Computed values

ZnGaPS [R3m]; r²SCANh; calculated Eg (direct): 2.94 eV; calculated band gap in the presence of spin-orbit coupling: 2.80 eV; crystal density: 4.12 g/cm^3; E_hull (compound itself excluded from the hull): 27 meV per atom
Sr5CrN5 [C2/m]; HSE06; calculated Eg (direct): 0.77 eV; calculated band gap in the presence of spin-orbit coupling: 0.59 eV
Nd2Mo3O12 [C2/c]; HSE06 (remark: 4f levels left out); calculated Eg (direct): 5.13 eV
cubic GeTe; HSE06; calculated Eg (direct): 0.44 eV; calculated band gap in the presence of spin-orbit coupling: 0.30 eV; crystal density: 6.30 g/cm^3; E_hull (compound itself excluded from the hull): 55 meV per atom [measured: density = 6.16 g/cm³ (cubic, 298 K); GeTe (R3m): optical gap = 0.5 eV]
La3GaO6 [Cmc21]; HSE06; calculated Eg (direct): 5.62 eV
CaPbTe2 [R-3m]; HSE06; calculated Eg (direct): 2.04 eV
YAlN2 [Pna21]; HSE06; calculated Eg (direct): 3.59 eV; calculated band gap in the presence of spin-orbit coupling: 3.50 eV
YTa3O9 [P21/m]; r2SCAN; calculated Eg (direct): 3.24 eV
HgZn3Se4 [P-43m]; r²SCAN+rVV10; calculated Eg (direct): 1.09 eV
Ba2YInTe5 [Cmc21]; HSE06; calculated Eg (direct): 1.45 eV [measured: band gap = 1.36 eV (powder, diffuse reflectance)]
Be2SnGeSb4 [I-4]; r²SCANh; calculated Eg (direct): 0.90 eV; crystal density: 5.44 g/cm^3; E_hull (compound itself excluded from the hull): 13 meV per atom
beta-Ca2SiO4 [P21/c]; HSE06; calculated Eg (direct): 6.64 eV
Sc3InS6 [C2/c]; HSE06; calculated Eg (direct): 2.35 eV; crystal density: 3.35 g/cm^3; E_hull (compound itself excluded from the hull): 45 meV per atom
AlTe [P63/mmc]; HSE06; calculated Eg (direct): 2.80 eV; crystal density: 3.79 g/cm^3; E_hull (compound itself excluded from the hull): 5 meV per atom
Bi4SiS7 [P-3m1]; HSE06+D3; calculated Eg (direct): 0.93 eV; crystal density: 6.44 g/cm^3; E_hull (compound itself excluded from the hull): 198 meV per atom
YMg2Cr3S8 [R-3m]; HSE06; calculated Eg (direct): 2.73 eV; calculated band gap in the presence of spin-orbit coupling: 2.54 eV
Na2PtSe2 [Cmc21]; HSE06+D3; calculated Eg (direct): 2.47 eV; crystal density: 6.38 g/cm^3; E_hull (compound itself excluded from the hull): -47 meV per atom
LiCdBO3 [P-1]; r²SCANh; calculated Eg (direct): 4.03 eV; crystal density: 4.53 g/cm^3; E_hull (compound itself excluded from the hull): -19 meV per atom [measured: density = 4.5 g/cm³ (α, triclinic)]
CsAsCl4 [P21]; HSE06; calculated Eg (direct): 3.85 eV
TlBaIO6 [P312]; HSE06; calculated Eg (direct): 3.40 eV; calculated band gap in the presence of spin-orbit coupling: 3.37 eV; crystal density: 6.25 g/cm^3; E_hull (compound itself excluded from the hull): -22 meV per atom
Ca2Si2As3P [C2]; r²SCANh; calculated Eg (direct): 2.27 eV; calculated band gap in the presence of spin-orbit coupling: 1.84 eV; crystal density: 3.47 g/cm^3; E_hull (compound itself excluded from the hull): 62 meV per atom
ZrGeTe3 [Pnma]; HSE06; calculated Eg (direct): 0.41 eV
Mg2TeSe [R3m]; HSE06; calculated Eg (direct): 2.61 eV; crystal density: 3.54 g/cm^3; E_hull (compound itself excluded from the hull): 29 meV per atom
SrSn3Te4 [R-3m]; HSE06; calculated Eg (direct): 0.77 eV; calculated band gap in the presence of spin-orbit coupling: 0.58 eV